Crystal; Space group; Case; Method; Remark; Result; experiment
wurtzite InSb; P63mc; Pb substituting for In, 5.56% Pb; DFT (PBE); -; "lattice constant a 4.710 Å; lattice constant c 7.694 Å; mean distance from the doped site to its 4 nearest neighbours 3.004 Å; change in volume per atom 1.200 %"; -
Ga4Te2SeS; P3m1; neutral S-on-Te antisite defect (S_Te) (site 2 of 2), simulation box of 32 atoms; HSE06@PBE; -; "calculated widest gap near the Fermi level 0.873 eV; calculated gap between filled and empty levels 0.873 eV"; -
Sn3Si2Ge; I-4m2; -; PET-OMAD-S (machine-learned potential); -; volume 27 Å³/atom; -
β-Si3N4(0001) slab; -; 7.3 Å slab; DFT (PBE); doubtful: it includes the strain energy of another functional's geometry; surface energy 2.7 J/m2; Si3N4 (phase not stated): mean surface energy = 1.8 J/m² (powder, clean, not oxidised)
WNbS2Se2; P3m1; -; GFN1-xTB (tight binding); -; density of states within about 0.4 eV of the Fermi level 0.524 states/eV per atom; -
TiIrO4; Cmmm; -; DFT (PBE); -; density of states within about 0.4 eV of the Fermi level 0.362 states/eV per atom; -
TaVSn2S6TeSe; P3m1; -; rVV10; -; "density of states within about 0.4 eV of the Fermi level 0.399 states/eV per atom; spin polarisation near the Fermi level 38.85 %; largest spin moment on one atom 1.153 μB"; -
α-Ga2O3(0001) slab; R-3c; 4.5 Å slab; HSE06@PBE; -; calculated smallest direct gap 4.145 eV; bulk Ga2O3 (α (corundum), R-3c): smallest direct gap = 5.3 eV
Hf2TaNbC4(110) slab; P4/mmm; 4.6 Å slab; DFT (PBE); -; work function 3.3 eV; -
WMo3Te8; Imm2; neutral Mo interstitial, 24-atom cell; rev-vdW-DF2; -; "net spin moment of the cell 0.006 μB; largest spin moment on one atom 0.001 μB"; -
C54 TiGe2(001) slab; -; 6.6 Å slab; DFT (PBEsol); -; density of states within about 0.2 eV of the Fermi level 1.038 states/eV per atom; -
CoAgCu2(11-20) slab; P-6m2; 7.8 Å slab; vdW-DF-C09; -; work function 4.3 eV; -
In6Te3Se2S; Cm; -; PBE+D3(BJ); -; mean spacing of the layers 8.419 Å; -
CdZnO2; P-4m2; neutral Zn interstitial, 32-atom cell, from the pure elements; PBE+D3(BJ); doubtful: it includes the strain energy of another functional's geometry; formation energy 2.4 eV; -
ZrNbN2; Pmma; -; DFT (PBEsol); -; "lattice constant a 5.471 Å; lattice constant b 3.058 Å; lattice constant c 5.300 Å"; -
Zn2SeS; P-4m2; -; DFT (PBE); -; static dielectric constant 10; -
Ru(001) slab; Fm-3m; 16.9 Å slab; DFT (PBE); -; density of states within about 0.2 eV of the Fermi level 1.283 states/eV per atom; -
Ge2SnN4; Pm; -; DFT (PBEsol); -; volume 14 Å³/atom; -
hexagonal InGaO3; P63/mmc; -; DFT (PBEsol); -; "lattice constant a 3.325 Å; lattice constant c 12.04 Å; density 6.702 g/cm³; mean distance to the nearest neighbour 1.990 Å; shortest distance between two atoms 1.919 Å"; a = 3.31, c = 12.039 Å (diffraction)
Ta2AsP; -; (11-20) surface slab, thickness of about 10 Å, with substitution of the outermost As by Bi; vdW-DF-cx; -; electron affinity 4.1 eV; -
cubic SrTiO3; Pm-3m; La substituting for Sr, 25% La; DFT (PBE); doubtful; "net spin moment of the cell 0.488 μB; largest spin moment on one atom 0.109 μB"; -
B2 ScCu; Pm-3m; Ta substituting for Sc, 1 in 16; r2SCAN meta-GGA; -; density of states within about 0.4 eV of the Fermi level 0.725 states/eV per atom; -
Cu3Zn2; Immm; (001) surface, 13.3 Å film; DFT (PBE); -; calculated band gap 0.0 eV; -
Bi2FeRuO6; R3; -; DFT (PBEsol); doubtful: it includes the strain energy of another functional's geometry; energy of mixing from BiRuO3 and BiFeO3 in the R3c structure -3.876 meV/atom; -